First-principles data

KRhO₂ [No. 227] by GGA-PBEsol → theoretical smallest direct gap 1.427 eV
ordered Ge₀.₇₅Si₀.₂₅ [No. 115], at 4 GPa by M06-SX → theoretical smallest direct gap 1.154 eV
Ga₄PAs₂Sb [No. 25] by rev-vdW-DF2 (remark: doubtful: the gap is so narrow that the bands may be crossed or inverted) → theoretical smallest direct gap 0.128 eV
Cd₂Zn₂S₃Se [No. 156] by mBJ → theoretical smallest direct gap 2.232 eV
P2Se [P21/m], +1.5% biaxial strain in the (001) plane by revM11 → theoretical smallest direct gap 4.515 eV
NaAgO2 [C2/m] by WC → theoretical smallest direct gap 1.132 eV
hexagonal Li₃P, at 6 GPa by HSE06@PBE → theoretical smallest direct gap 2.829 eV
Au₂HPS₄ [No. 1] by sX-LDA → theoretical smallest direct gap 2.575 eV
α-SnS [Pnma], at 3 GPa by DFT-LDA → theoretical smallest direct gap 0.730 eV; vs experiment: SnS (alpha-SnS, orthorhombic Pnma) at ambient pressure: smallest direct gap = 1.39 eV (single crystal, 27 K, spectroscopic ellipsometry)
Li₅GaO₄ [No. 10] by GGA-PBEsol → theoretical smallest direct gap 3.828 eV
scheelite-type SrMoO4 [I41/a] by DD-RSH-CAM → theoretical smallest direct gap 7.068 eV
Sn₅Se₇ [No. 12] by HSE (remark: doubtful) → theoretical smallest direct gap 0.431 eV